Computed values

Cd₄SnTe₅ (Imm2) by r2SCAN => hole effective mass (harmonic mean over directions) 2.643 m_0
SrCaZnTe₃ (Cmcm) by r2SCAN => hole effective mass (harmonic mean over directions) 0.413 m_0, highest Gamma-point phonon wavenumber of the calculated cell 200.5 cm^-1
Cd₂HgMgS₄ (Pmm2) by HISS => cell volume per atom 24.5 Å³/atom
Nb4ZrS9Te (P3m1) by r2SCAN+D3(BJ) => ΔH_f -1.27 eV/atom
Sr₆Bi₃I₂Br (C2/m) by HSE06 => highest Gamma-point phonon wavenumber of the calculated cell 132.9 cm^-1, energy relative to the composition-weighted average of Sr₂BiI and Sr₂BiBr in their R-3m forms 3.538 meV atom⁻¹
InAlSe₃ (C2/m), external pressure of 1.5 GPa by rVV10 => cell volume per atom 26.2 Å³/atom
ZrTi₃S₈ (R-3m), external pressure of 1.5 GPa by PET-OMat-S (machine-learned potential) (remark: without LO-TO splitting) => highest optical phonon frequency at Γ 366 cm^-1
antiperovskite Ti₃InN, under biaxial strain of -1% in the (001) plane by PBEsol => lowest optical phonon frequency at Γ (imaginary shown as negative) 168.0 cm^-1
HgSn₄SeTe₄ (I4mm) by PBEsol+SOC => electronic density of states near the Fermi level (within about 0.2 eV) 0.316 states/eV per atom
K₃SbTe₃ (R3m) by HSE06 => cell volume per atom 40.7 Å³/atom [experimental value: K3SbTe3 (P213): volume 40.09 Å³/atom (diffraction)]
Rb₂NaRhI₂Br₄ (C2/m) by LDA => cell volume per atom 31.2 Å³/atom
AlGa₂P₂Sb (Cm) by PET-OMAD-S (machine-learned potential) => lowest optical phonon frequency at Γ (imaginary shown as negative) 73.80 cm^-1
Cu₂CdI₄ (P-42m) by GFN1-xTB (tight binding) => second-order elastic constant C13 17.17 GPa, second-order elastic constant C33 33.30 GPa, second-order elastic constant C44 13.42 GPa, ν_VRH 0.294, longitudinal wave velocity of the polycrystalline aggregate 2.647 km/s, transverse acoustic velocity v_T in polycrystalline form 1.429 km/s
CdSc₂InN (P4/mmm) by MACE-MPA-0 (machine-learned potential) => isotropic shear modulus μ (Hill approximation) 51.69 GPa, Young's modulus (Voigt–Reuss–Hill average) 129.2 GPa, second-order elastic constant C11 172.6 GPa, second-order elastic constant C12 73.31 GPa, second-order elastic constant C13 52.24 GPa, second-order elastic constant C33 106.4 GPa
PbSnSSe (R3m), under biaxial strain of +1.6% in the (0001) plane by HSE06 => calculated E_g 0.15 eV
BTeF (Amm2) by HSE06+D3 => ρ 3.389 g cm⁻³, ⟨d_NN⟩ 1.602 Å, lattice constant a 3.527 Å, b 7.411 Å, unit-cell parameter c 5.901 Å, average nearest-neighbor distance at the 2-coordinate Te site 2.175 Å
GaB₂Sb₃ (P3m1) by r2SCAN => cell volume per atom 21.4 Å³/atom
CrB-type YSi (Cmcm) by HSE06 => cell volume per atom 21.5 Å³/atom
stannite-type Cu₂CdSnTe₄, +2.25% [100] uniaxial strain by PBEsol => lowest optical phonon frequency at Γ (imaginary shown as negative) 41.55 cm^-1
SiSTe (R-3m), -1.5% biaxial strain in the (0001) plane by r2SCAN+D3(BJ) (remark: without LO-TO splitting) => highest optical phonon frequency at Γ 441 cm^-1
TiIrAgAl₆ (P4mm) by WC (remark: doubtful: it includes the strain energy of another functional's geometry) => ΔH_f -0.19 eV/atom
In₂AlAs₃ (C222₁) by PET-OMat-S (machine-learned potential) (remark: without LO-TO splitting) => highest optical phonon frequency at Γ 330 cm^-1
Hf₂Zr₃In (P4/mmm) by PET-OMat-S (machine-learned potential) => cell volume per atom 22.9 Å³/atom
MgGa₂Se₃Te (P1), +0.75% [010] uniaxial strain by DD-RSH-CAM => calculated minimum direct band gap 2.919 eV